Simulation summary

crystal & space group & functional & remark & ω$_{max}$(Γ) [cm-1] & experimental value \\
\hline
Sn$_{2}$GeSe$_{6}$ & C2/m & SevenNet-0+D3(BJ) (machine-learned potential) & without LO-TO splitting & 209 & - \\
WAu$_{2}$S$_{4}$ & P$\bar{4}$2m & MACE-MPA-0+D3(BJ) (machine-learned potential) & without LO-TO splitting & 377 & - \\
Ti2CoCu & P21/m & PET-OMat-S (machine-learned potential) & without LO-TO splitting & 302 & - \\
TaYC$_{2}$ & R$\bar{3}$m & PET-OMAD-S (machine-learned potential) & without LO-TO splitting & 666 & - \\
Ni$_{2}$Pd & P$\bar{3}$m1 & MACE-MPA-0 (machine-learned potential) & without LO-TO splitting & 257 & - \\
ordered TaAs$_{0.5}$P$_{0.5}$ & Imm2 & DFT (PBEsol) & without LO-TO splitting & 386 & - \\
BiSbTe3 & P2/m & SevenNet-0+D3(BJ) (machine-learned potential) & without LO-TO splitting & 157 & BiSbTe3 (alloy, R-3m): highest zone-centre phonon = 155.5 cm⁻¹ (Raman) \\
NiAs$_{2}$ & C2/c & DFT (PBEsol) & without LO-TO splitting & 323 & - \\